DFT results

| Compound | Symmetry | System | Theory | Remark | Result | lab value |
|---|---|---|---|---|---|---|
| GdGa3O6 | No. 8 | biaxial ε∥ = +3.6%, (001) plane | MACE-MPA-0+D3(BJ) (machine-learned potential) | - | volume 12.9 Å³ per atom | - |
| TaP2 | C2/m | - | SevenNet-0 (machine-learned potential) | - | volume 16.2 Å³ per atom | - |
| InGaNSb | No. 156 | biaxial ε∥ = +1%, (0001) plane | DFT-PBEsol | - | lattice constant a 3.909 Å; lattice constant c 6.558 Å; density 6.128 g/cm³; mean distance to the nearest neighbour 2.189 Å; shortest distance from N to its first shell of neighbours 1.933 Å; longest distance from N to its first shell of neighbours 1.933 Å | - |
| ordered InP0.6As0.4 | No. 160 | - | GFN1-xTB (tight binding) | without LO-TO splitting | highest zone-center phonon frequency 348 cm⁻¹ | - |
| LaAg2Al3 | No. 191 | - | DFT-PBE | - | bulk modulus 82 GPa | - |
| PbSnSeTe | No. 123 | biaxial ε∥ = +3.6%, (001) plane | WC | - | volume 32.6 Å³ per atom | - |
| Ce2LaO3 | P-3m1 | - | DFT-PBE | - | volume 16.1 Å³ per atom | - |
| TaGeSi | No. 43 | +1.5% strain along the [100] axis, no transverse cell relaxation | DFT-r2SCAN | - | density of states within about 0.2 eV of the Fermi level 0.262 states/eV per atom; energy relative to the unstrained cell 3.888 meV/atom; uniaxial stress, positive in tension 5.412 GPa | - |
| ordered W0.5Mo0.5O3 | - | isolated sheet, biaxial strain ε∥ = +3% | DFT-PBEsol | doubtful | work function 7.91 eV | - |
| Al4TeSeS2 | P3m1 | - | PBE+D3(BJ) | - | hole mass (harmonic mean over directions) 0.304 m_e; shear modulus (Hill average) 19.47 GPa; Young's modulus (Hill average) 48.43 GPa; elastic constant C11 94.46 GPa; elastic constant C12 24.71 GPa | - |
| CuBiPCl | No. 156 | - | PBE+D3(BJ) | - | volume 25.2 Å³ per atom | - |
| Cs2PdC2 | No. 164 | - | PBE+rVV10L | - | volume 29.3 Å³ per atom | volume 29.02 Å³/atom (diffraction) |